First-principles data

Calculations on SnTaSeTe3 [P3m1] with rev-vdW-DF2 yield a volume of 28 Å³ per atom.

With DFT (PBE), we obtain for ordered NiSe₀.₅S₀.₅ [P6̄m2] ([11̄00], [0001] shear strain component = +1.8%) a mean distance to the nearest neighbour of 2.406 Å, a shortest distance from S to its first shell of neighbours of 2.381 Å and a longest distance from S to its first shell of neighbours of 2.453 Å.

Calculations on CdHgS2 [P3m1] (-1.2% biaxial strain in the (10-10) plane) with DFT (PBE) yield a volume of 26 Å³ per atom.

With DFT (LDA), we obtain for Sc₂Ge₂Te₅ [P3̄m1] (uniaxial strain ∥ [11̄00]: +3%, transverse dimensions constant) a calculated band gap of 0.7 eV.

With PET-OMat-S (machine-learned potential), we obtain for β-lead dioxide (uniaxial strain ∥ [110]: +1.6%, transverse dimensions constant) an energy relative to the unstrained cell of 2.591 meV/atom and a uniaxial stress, positive in tension of 3.412 GPa.

Calculations on VIrSi [P6̄2m] with DFT (PBE) yield a density of states within about 0.2 eV of the Fermi level of 0.854 states/eV per atom, a spin polarisation near the Fermi level of 34.42 % and a largest spin moment on one atom of 1.157 μB.

Calculations on B₄AlNAs₄ [R3m] with GFN1-xTB (tight binding) yield an electron effective mass of 0.36 electron masses.

With DFT (PBE), we obtain for Ni4Si3Ge [Pm] (+2% uniaxial strain along [100]) (remark: doubtful: the k-mesh, or the interpolation on it, may be too coarse) a density of states within about 0.2 eV of the Fermi level of 0.279 states/eV per atom.

Calculations on γ-titanium monohydride [P4₂/mmc] ((001)-plane biaxial strain: +1.2%) with MACE-MPA-0 (machine-learned potential) (remark: without LO-TO splitting) yield a highest zone-center phonon of 1415 cm⁻¹.

With WC, we obtain for La2Cl3Br3 [Pm] (remark: doubtful) a hole mass (harmonic mean over directions) of 0.896 m_e.

Calculations on SiGe [P63/mmc] with DFT (PBEsol) yield a bulk modulus of 82 GPa.

With DFT (PBE), we obtain for vacancy-ordered double perovskite cesium hexachlorostannate ((110)-plane biaxial strain: -2%) a volume of 34 Å³ per atom. Measurements on unstrained Cs2SnCl6 (Fm-3m) find a volume of 30.77 Å³/atom (diffraction).